PET-MAD-S 1.6+D3(BJ) (machine-learned potential) run on Mg2TaN3 (C2/c) finished: volume = 12.1 Å3/atom
r2SCAN-L run on ordered Al0.5Sc0.5N (No. 12), biaxial ε∥ = +3%, (100) plane finished: volume = 10.4 Å3/atom
r²SCAN run on RhPt2Sn (No. 123), -1.2% [110] uniaxial strain finished: volume = 15.8 Å3/atom
HISS run on A15 Ti3Au finished: volume = 16.2 Å3/atom; vs experiment: volume = 16.54 Å³/atom (diffraction)
Stillinger-Weber (force field) run on Zn2Cd3S2Te3 (Imm2) finished: volume = 27.8 Å3/atom
PBEsol run on ZrCu2Ga (No. 225), -0.75% [111] uniaxial strain finished: volume = 14.5 Å3/atom
WC run on MgZnGeSe4 (I-4) finished: volume = 24.3 Å3/atom
r2SCAN+rVV10 run on hexagonal La2O3 (No. 164) finished: volume = 16.2 Å3/atom; vs experiment: La2O3 (Ia-3): volume = 18.62 Å³/atom (diffraction)
r²SCAN run on MgTl2SnS4 (No. 121) finished: volume = 25.7 Å3/atom
r²SCAN run on B3Al2P4As (No. 160) finished: volume = 15.4 Å3/atom
PBEsol run on Nb2Ru (No. 123) finished: volume = 16.1 Å3/atom
r2SCAN+D3(BJ) run on Te (No. 152), P = 1.5 GPa finished: volume = 32.2 Å3/atom; vs experiment: Te (P3121) at ambient pressure: volume = 33.99 Å³/atom (diffraction)
r2SCAN+rVV10 run on VPb2I6 (No. 12) finished: volume = 39.5 Å3/atom
EAM (force field) run on PtAg3 (C2/m) finished: volume = 15.9 Å3/atom
r²SCAN run on ordered MgS0.2Se0.8 (No. 71) finished: volume = 19.9 Å3/atom
PBEsol run on GeSn10C (P3m1) finished: volume = 30.6 Å3/atom
PBEsol run on NaAlSTe (No. 24) finished: volume = 26.7 Å3/atom
r²SCAN run on YAgSeS (No. 156), biaxial ε∥ = +1%, (0001) plane finished: volume = 25.1 Å3/atom
PBEsol run on KGaF4 (No. 123) (remark: doubtful: two programs disagree under PBEsol) finished: volume = 15.6 Å3/atom; vs experiment: KGaF4 (Pnma): volume = 14.56 Å³/atom (diffraction)
PBEsol+D3(BJ) run on CsCuO2 (Cmcm) finished: volume = 20.5 Å3/atom; vs experiment: volume = 21.59 Å³/atom (diffraction)
PET-OMat-S (machine-learned potential) run on RhAl3S6 (R-3) finished: volume = 17.8 Å3/atom
HSE06 run on Y2O2Te (No. 139) finished: volume = 19.0 Å3/atom
rev-vdW-DF2 run on HfSn2Se6 (No. 148), +3.6% [11-20] uniaxial strain finished: volume = 26.7 Å3/atom
AM05 run on CaSiTeO6 (No. 188), +1.5% [0001] uniaxial strain finished: volume = 12.2 Å3/atom
MS-PBEl run on Rb2Cd2F4BrCl (No. 107) finished: volume = 25.5 Å3/atom
LDA run on ordered ScTe0.5Se1.5 (No. 1), biaxial ε∥ = -3%, (010) plane finished: volume = 23.3 Å3/atom
PBEsol run on ordered Mg0.75Zn0.25Se (No. 166), P = 2.5 GPa finished: volume = 19.1 Å3/atom
PBEsol run on HfTiCu (I4mm) finished: volume = 16.4 Å3/atom
HSE06 run on Mg2Pb3S3Se2 (No. 166), biaxial ε∥ = +2%, (10-10) plane finished: volume = 24.6 Å3/atom
HSE06 run on BaMgCu2V2O8 (No. 147) finished: volume = 12.6 Å3/atom
SevenNet-l3i5+D3(BJ) (machine-learned potential) run on RbGaH4 (No. 216), biaxial ε∥ = +1%, (111) plane finished: volume = 17.1 Å3/atom
HSE06 run on Si4C3Ge (No. 121), -0.5% [110] uniaxial strain finished: volume = 12.4 Å3/atom